DFT results

Q: What does MGGAC give for Cl (Cmce) (+2.25% strain along [100], no Poisson relaxation)?
A: The calculated band gap is 3.65 eV.

Q: What does GGA-PBEsol give for MnRu4Si3 (I4/mmm)?
A: The calculated band gap is 0.00 eV.

Q: What does WC give for Y3CoAg2 (P4/mmm)?
A: The calculated band gap is 0.00 eV.

Q: What does r2SCAN+SOC give for Sc5Sb4S (I4/m)?
A: The calculated band gap is 0.00 eV.

Q: What does BEEF-vdW give for Fe6InGaB (P-6) (spin-polarized, FM)?
A: The calculated band gap is 0.00 eV.

Q: What does GGA-PBEsol give for PbSb2O6 (P-31m) (-4.5% biaxial strain in the (0001) plane, other dimensions held)?
A: The calculated band gap is 2.16 eV.
Experiment gives unstrained PbSb2O6 (P-31m) a band gap of 3.54 eV (powder, UV-vis diffuse reflectance).

Task: estimate the PBEsol+DMFT result for Ni6AlSe2 (I4mm).
Answer: calculated band gap 0.00 eV

Task: estimate the r2SCAN meta-GGA result for ordered Sn0.5Si3.5Ge3C (R3m) (-1.6% (0001) biaxial strain).
Answer: calculated band gap 0.00 eV

Q: What does r2SCAN meta-GGA give for Zr4NiGe (P4/mcc) (at a pressure of 6 GPa)?
A: The calculated band gap is 0.00 eV.

Task: estimate the HSE06@PBE result for BaAlGeH (P3m1).
Answer: calculated band gap 1.14 eV

Q: What does HISS give for Co3RuAg6Cu6 (Pm)?
A: The calculated band gap is 0.00 eV.

Task: estimate the QSGW result for Se (P21).
Answer: calculated band gap 1.20 eV
As measured, Se (hexagonal, P3121) has a band gap of 1.74 eV (300 K).